formula  symmetry  case  measured  method  remark  result
CdV$_5$C$_2$  Immm  -  -  hybrid DFT (HSE06)  -  formation energy -0.33 eV per atom
Sn$_2$TiS$_2$Te$_2$Se$_2$  C2/m  -  -  HSE06+D3(BJ)  -  theoretical band gap 0.00 eV
NbLaPb$_2$O$_6$  C2/m  -  -  DFT-PBEsol  -  volume 15.2 Å³ per atom
Ta$_5$Sc  Cm  P = 1 GPa  -  HSEsol+SOC  -  density of states within about 0.2 eV of the Fermi level 0.711 states/eV per atom
Ge$_2$In$_2$S$_5$  P$\bar{3}$m1  -  -  OFR2  doubtful: it includes the strain energy of another functional's geometry  formation energy -0.48 eV per atom
In$_2$YNaBr$_6$  R3  -  -  PET-OMat-S (machine-learned potential)  -  volume 36.3 Å³ per atom
AlTi$_5$ZrP$_2$  Amm2  in the unit cell of ZrTi$_5$AlAs$_2$  -  r2SCAN+SOC  -  theoretical band gap 0.00 eV
MnN  I4/mmm  -2% biaxial strain in the (100) plane  unstrained MnN (theta-MnN, tetragonally distorted NaCl type, I4/mmm): ordered moment = 3.3 μB (for Mn, 300 K, neutron powder diffraction)  DFT (r2SCAN)  -  density of states within about 0.4 eV of the Fermi level 0.298 states/eV per atom; largest spin moment on one atom 3.353 μB; energy relative to the unstrained cell 11.27 meV/atom; mean in-plane stress, positive in tension -10.31 GPa
Ag$_6$CaSb$_2$  P4/mmm  -  -  hybrid DFT (HSE06)  -  density of states within about 0.2 eV of the Fermi level 0.285 states/eV per atom; elastic constant C12 32.80 GPa; elastic constant C13 58.36 GPa; elastic constant C44 15.30 GPa
WO2  Pbcn  on the lattice of SnO2  -  DFT (r2SCAN)  -  mean distance to the nearest neighbour 2.031 Å; mean distance from the W site to its 6 nearest neighbours 2.077 Å
Ce2PdRh5B2  I4/mmm  -  -  MACE-MPA-0 (machine-learned potential)  -  lowest optical phonon at the zone centre (negative if imaginary) 66.29 cm⁻¹
C14H24N2NiO15P4  C2/c  -  -  r2SCAN+rVV10  without LO-TO splitting  highest zone-center phonon frequency 3445 cm⁻¹
Cu$_4$Zr$_6$TiY  I4mm  -  -  MACE-MPA-0 (machine-learned potential)  -  volume 19.6 Å³ per atom
Ag$_8$Ni  I4/mmm  -  -  EAM (force field)  -  volume 16.6 Å³ per atom
Cr$_2$InAlO$_8$  P$\bar{3}$m1  -  -  DFT-PBEsol  without LO-TO splitting  highest zone-center phonon frequency 1018 cm⁻¹
MgSr$_2$H$_6$  P$\bar{3}$m1  uniaxial ε_[11$\bar{2}$0] = +2%, ε$_⊥$ = 0  -  PET-MAD-S 1.6+D3(BJ) (machine-learned potential)  -  energy relative to the unstrained cell 1.410 meV/atom; uniaxial stress, positive in tension 1.874 GPa
Pt$_3$Co  Pm$\bar{3}$m  -  -  r2SCAN+rVV10  doubtful: it includes the strain energy of another functional's geometry  formation energy -0.07 eV per atom
PoSe$_2$  R$\bar{3}$m  uniaxial strain ∥ [1$\bar{1}$00]: +3%  -  DFT (LDA)  -  theoretical band gap 0.00 eV
V$_7$Ta  I4/mmm  -  -  DFT (r2SCAN)  -  density of states within about 0.2 eV of the Fermi level 1.655 states/eV per atom
CdMgS$_2$  Cm  -  -  r2SCAN0  -  theoretical band gap 4.14 eV
Li$_3$VO$_4$ (lithium orthovanadate)  I4/mmm  in the unit cell of Li$_3$NbO$_4$  -  DFT-PBEsol  -  mean distance to the nearest neighbour 1.951 Å; mean distance from the V site to its 6 nearest neighbours 1.955 Å
Pt$_2$Ti$_4$Si$_3$Ge  Amm2  -  -  HSEsol  -  volume 14.5 Å³ per atom
SnCd$_6$SSe$_6$  R3m  in the unit cell of Pb$_6$SnSSe$_6$  -  DFT (LDA)  doubtful: a control may not isolate what it is meant to, or may not be quite as described  density of states within about 0.4 eV of the Fermi level 0.074 states/eV per atom
PuIr3B2  P6/mmm  -  -  hybrid DFT (HSE06)  -  theoretical band gap 0.00 eV
ZnMg$_2$O$_3$  I4/mmm  (100) in-plane biaxial strain of -1%  -  DFT-PBEsol  -  mean electron effective mass 0.29 electron masses
Pb$_4$Rh$_6$NbTi  Cmmm  -  -  vdW-DF3-opt2  doubtful: it includes the strain energy of another functional's geometry  formation energy -0.14 eV per atom
L12 InPt$_3$  Pm$\bar{3}$m  -  volume = 15.86 Å³/atom (diffraction)  OFR2  -  volume 16.0 Å³ per atom
TiCs$_3$F$_6$  I4/mmm  -  -  DFT (LDA)  -  formation energy -3.16 eV per atom
CuTa4W5  P4/mmm  -  -  WC  doubtful: it includes the strain energy of another functional's geometry  formation energy 0.04 eV per atom
RuLa$_2$LiO$_6$  P2$_1$/c  (001) in-plane biaxial strain of +2.4%  -  TM  -  onset of strong absorption (10 per μm) 2.009 eV; reflectance at 589 nm 31.09 %; refractive index at 589 nm 3.340; extinction coefficient at 589 nm 0.742; refractive index at 193 nm 2.277; extinction coefficient at 193 nm 1.299
PbPt$_2$Pu$_2$  P4/mbm  -  -  DFT (r2SCAN)  -  net magnetic moment 2.05 μB per atom
tetragonal perovskite strontium hafnate  -  -  SrHfO3 (cubic perovskite, Pm-3m): band gap = 6.1 eV  hybrid DFT (HSE06)  -  theoretical band gap 5.65 eV